{"formula": "C₄H₆MnO₆", "sg": "P2₁2₁2₁", "xc": "HSE06", "max. abs. magnetic moment per Mn atom (within atomic spheres) [μ_B]": 4.24}
{"formula": "ZrV₂B₆", "sg": "P6/mmm", "xc": "r2SCAN", "number of 4d electrons per zirconium atom in filled states": 3.1, "occupied Zr 4d band center relative to the Fermi level [eV]": -4.51, "number of 3d electrons per vanadium atom in filled states": 3.8, "occupied V 3d band center relative to the Fermi level [eV]": -2.75, "number of 2p electrons per boron atom in filled states": 2.5, "occupied B 2p band center relative to the Fermi level [eV]": -5.48}
{"formula": "Zn(AsF₆)F", "sg": "Imma", "xc": "r2SCAN", "a-axis electron effective mass [m0]": 0.63, "electron effective mass along the b axis [m0]": 0.66, "electron m* (∥ c) [m0]": 0.92}
{"formula": "YRh₂", "sg": "P6₃/mmc", "xc": "r2SCAN", "heat of formation [eV atom⁻¹]": -0.7, "lab value": "YRh2 (Fd-3m): formation enthalpy = -196 kJ/mol (by direct-synthesis calorimetry)"}
{"formula": "BaPt2CuGa4", "sg": "R-3m", "xc": "r2SCAN", "average QTAIM charge of Ba [e]": 1.22, "average QTAIM charge of Pt [e]": -1.32, "average QTAIM charge of Cu [e]": 0.09, "average QTAIM charge of Ga [e]": 0.33}
{"formula": "Pd₇InGe₂", "sg": "I4/mmm", "xc": "r2SCAN", "resistivity–mean free path product along the worst axis [×10⁻¹⁶ Ω m²]": 18.1}
{"formula": "FeGeIrO₆", "sg": "P3̄1c", "xc": "r2SCAN+U", "local magnetic moment on Fe [μ_B]": 4.02, "local magnetic moment on Ir [μ_B]": -0.69, "local magnetic moment on O [μ_B]": -0.05}
{"formula": "NbPdSi", "sg": "Pnma", "xc": "r2SCAN", "average Bader volume of Nb [Å^3]": 14.4, "average Bader volume of Pd [Å^3]": 17.0, "average Bader volume of Si [Å^3]": 13.8}
{"formula": "FeCo₁₅Ni₄", "sg": "P4/mmm", "xc": "r2SCAN", "Co–Ni nearest-neighbor distance [Å]": 2.45, "minimum Co–Co interatomic distance [Å]": 2.46, "Fe–Co nearest-neighbor distance [Å]": 2.48}
{"formula": "SrTi₄(AsO₄)₆", "sg": "R3̄", "xc": "r2SCAN shifted to the HSE06 gap", "refractive index n (λ → ∞)": 1.86, "electronic contribution to the dielectric constant": 3.45, "n(589 nm)": 1.90, "zero-frequency electronic birefringence Δn(0)": 0.009, "double refraction for 589 nm light": 0.008, "Abbe's number": 27}
{"formula": "ScZr₄Te₈", "sg": "R3̄m", "xc": "r2SCAN+rVV10", "imaginary dielectric function ε_2 (interband only) at 0.5 eV": 8.5, "imaginary dielectric function ε_2 (interband only) at 0.75 eV": 5.6, "imaginary dielectric function ε_2 (interband only) at 1 eV": 6.1, "imaginary dielectric function ε_2 (interband only) at 1.25 eV": 13, "imaginary dielectric function ε_2 (interband only) at 1.5 eV": 16, "imaginary dielectric function ε_2 (interband only) at 2 eV": 6.9}
{"formula": "TaWO₄", "sg": "Cmmm", "xc": "r2SCAN+U", "number of 5d electrons per tantalum atom in filled states": 2.3, "centre of gravity of the occupied Ta 5d states with respect to the top of the valence band [eV]": -6.31, "number of 5d electrons per tungsten atom in filled states": 3.9, "centre of gravity of the occupied W 5d states with respect to the top of the valence band [eV]": -2.96, "number of 2p electrons per oxygen atom in filled states": 4.9, "centre of gravity of the occupied O 2p states with respect to the top of the valence band [eV]": -5.11}